First-principles data

r2SCAN run on roaldite (Fe4N) finished: bulk modulus = 203 GPa; vs observed: bulk modulus = 144.4 GPa (cubic, powder, 300 K, synchrotron XRD in diamond anvil cell)